First-principles data

| formula | space group | case | measured | functional | formation energy [eV/atom] |
|---|---|---|---|---|---|
| TiMnCuBe3 | R3m | - | - | r²SCAN | -0.2 |
| CaLaH₅ | No. 123 | - | - | r2SCANh | -0.7 |
| Sr₂Ca₃Mg₄In | No. 166 | - | - | PBE | -0.2 |
| IrTe₆F₃ | No. 167 | - | - | r2SCAN+rVV10 | -0.8 |
| Cs₃K₂NaTe₃ | No. 38 | - | - | PBE | -1.0 |
| BaSrHg2O4 | C2/m | - | - | r2SCAN+rVV10 | -1.8 |
| CaCrO₂ | No. 123 | - | - | HSE06 | -2.5 |
| chromium arsenate (CrAsO₄) | No. 109 | - | CrAsO4 (phase not stated): formation enthalpy = -1062.1 kJ/mol (298.15 K) | r2SCAN+rVV10 | -1.8 |
| ε-molybdenum trioxide | - | - | MoO3 (Pnma): formation enthalpy = -745.3 kJ/mol, or -1.931 eV/atom (298 K, Kubaschewski thermochemical tables) | r2SCAN+rVV10 | -2.1 |
| Ba3MgTaNbO9 | P3m1 | - | - | r²SCAN | -3.3 |
| KVH₃ | No. 194 | - | - | r²SCAN | -0.3 |
| Zr₂MnN | No. 63 | - | - | r2SCAN+rVV10 | -1.0 |
| NiV5N4 | P-6m2 | - | - | PBE | -0.9 |
| Li2S2 | Pnnm | - | - | r²SCAN | -1.0 |
| BaVS3 | P63/mmc | - | - | r²SCAN | -1.6 |
| NiFeF5 | C2 | - | - | r2SCAN+U | -2.4 |
| RbSb₂O₃Br | No. 42 | - | - | r2SCAN+rVV10 | -1.6 |
| vanadium(III) bromide (VBr₃) | No. 193 | - | VBr3 (R-3): formation enthalpy = -107 kcal/mol (298 K) | r2SCAN+U | -1.0 |
| K₂AgMoF₆ | No. 225 | - | - | r2SCAN+U | -2.6 |
| Al₇Se₁₀ | No. 155 | - | - | HSE06 | -1.0 |
| MgTe | Pm-3n | - | MgTe (wurtzite (B4), P63mc): formation enthalpy = -208 kJ/mol (298 K) | HSEsol | -0.9 |
| L21 MgNi₂Sn | - | - | - | PBE | -0.3 |
| CsUO₃Cl | No. 12 | - | - | r²SCAN | -2.9 |
| KNaSr2Bi2 | I-42d | - | - | PBE | -0.7 |
| SrPtCd | Pnma | - | - | PBE | -0.7 |
| HgSe | Cmcm | - | HgSe (F-43m): formation enthalpy = -46 kJ/mol (298 K, thermochemical tables) | r2SCAN+D4 | -0.2 |
| Cs₂HgSnF₆ | No. 225 | - | - | r²SCAN | -2.6 |
| NiV2N2 | I4/mmm | no spin | - | r²SCAN | -0.9 |
| barium pentafluoroaluminate (BaAlF₅) | No. 71 | - | - | r²SCAN | -4.0 |
| Sc2V5O8 | P2 | - | - | r2SCAN+U | -2.7 |
| HfNi3Rh3B3 | P63mc | - | - | r²SCAN | -0.5 |
| Li₃Mn₃CN₂ | No. 129 | - | - | r²SCAN | -0.3 |